compound, symmetry, measured, functional, calculated band gap [eV]
Pb3As2, R-3m, -, r²SCAN, 0.00
copper zinc silicon sulfide, Pmn2_1, "band gap 2.94 eV (orthorhombic, wurtzite-derived)", r2SCANh, 2.53
Sr6YRh(BO3)6, R-3, -, HSE06, 4.49
TiSn2O4, P4_2/mbc, "band gap 1.5 eV (powder, surface photovoltage spectroscopy)", HSE06, 1.96
cubic lead scandium tantalate, -, -, HSE06, 3.65
BeZnGe2Sb4, I-42m, -, HSEsol, 0.00
Cs3VF8, P63mc, -, r2SCANh, 2.58
Na2BaO2, P-3m1, -, r2SCAN+rVV10, 3.37
La5GaTe4, I4/m, -, PBEsol, 0.00
Ti2Sn3O10, Cmm2, -, DD-r2SCANH with spin-orbit coupling, 4.21
Chevrel phase CaMo6S8, -, "band gap 0 eV (Chevrel phase, a metal, no gap)", r2SCAN+rVV10, 0.00
IrAl2Si2, C2/m, -, PBEsol, 0.00